Computed values

| Crystal | Space group | Case | Theory | Remark | Theoretical minimum direct band gap [eV] | observed |
|---|---|---|---|---|---|---|
| rhombohedral Zn₄SeTe₃ | R3m, rhombohedral | +1.5% [0001] uniaxial strain, lateral dimensions fixed | PBE | - | 0.530 | - |
| orthorhombic Hf₃TiO₈ | Immm, orthorhombic | biaxial ε∥ = +2.25%, (001) plane | PBE | - | 2.398 | - |
| cubic perovskite CsPbF₃ | - | - | HSE06 | - | 3.791 | - |
| orthorhombic InAlPAs | Pmm2, orthorhombic | biaxial ε∥ = -4.5%, (001) plane | HSE06@PBE | - | 1.878 | - |
| cubic CaZrO₃ | Pm3̄m, cubic | - | LDA | - | 3.540 | - |
| PbSb2Se2Te2 | - | sheet | HSE06 | doubtful: the step to a band edge, which was taken from another method's bands, may not hold here | 0.529 | - |
| hexagonal KSrCO₃F | P6̄m2, hexagonal | constrained to the KCaCO₃F lattice | B3LYP | - | 6.451 | unstrained KSrCO3F (P-6m2): optical gap 6.36 eV (single crystal, UV transmission cut-off wavelength) |
| monoclinic ScInN₂ | C2, monoclinic | - | r²SCANh | - | 2.874 | - |